When InGa<sub>2</sub>Sn (P4/mmm) is calculated with r²SCAN, the volume is 22.5 Å³ per atom.

When Ba<sub>2</sub>Ge (Pnma) is calculated with r²SCAN, the volume is 39.0 Å³ per atom. Experimentally, Ba2Ge (Pnma) has a volume of 38.42 Å³/atom (diffraction).